Computed values

In₂La₂BaSe₇ (Pbam) by r2SCAN0 => volume 28 A^3/atom
rocksalt AgCl (Fm-3m) by vdW-DF3-opt2 => lattice parameter a 5.512 Å [observed: a = 5.549 Å (chlorargyrite, rock salt, 299 K, X-ray diffraction)]
A15 IrV₃ (Pm-3n) by vdW-DF3-opt2 => longitudinal elastic wave velocity 6.24 km/s, vT 3.42 km/s, Debye temperature 476 K [observed: Debye temperature = 460 K (calorimetric, specific heat)]
AlBr₃ (P2₁/c) by LAK => ΔEf -1.2 eV atom⁻¹ [observed: formation enthalpy = -123.4 kcal/mol (298 K)]